First-principles data

Crystal	Space group	Case	Method	Result	experiment
FeTi15C15N	R-3m	double counting: fixed, bands: pbesol, kelvin: 600	PBEsol+DMFT at 600 K with a fixed double counting, paramagnetic	paramagnet's gap by DMFT 0.0 eV; mass enhancement by DMFT 1.53; electronic heat capacity coefficient γ by DMFT, per formula unit 39.5 mJ/(mol K²); paramagnet's largest lasting local moment along one axis by DMFT 0.98 μB; largest instantaneous local moment along one axis by DMFT 1.88 μB	-
(110)-oriented beta-magnesium molybdate surface	-	-	r2SCAN	surface energy 0.32 J/m2	-
YMn2CmO3Se2	C222	-	r2SCAN, by a search for non-collinear orders	net moment with spins free to turn 0.00 μB per formula unit	-
TiHfF7	Amm2	-	r2SCAN+U	computed least direct gap 1.96 eV	-
HfAl2Se5	P63mc	-	r2SCAN+rVV10	formation energy -1.19 eV/atom	-
K4BN2Cl	Pmm2	-	r2SCAN	computed band gap 1.37 eV	-
simple cubic bismuth	Pm-3m	-	r2SCAN+rVV10	volume 33.9 Å³/atom	Bi (R-3m): volume = 35.07 Å³/atom (78 K, diffraction)
Co2Sn2Ge	Cmcm	-	r2SCAN	formation energy 0.14 eV/atom	-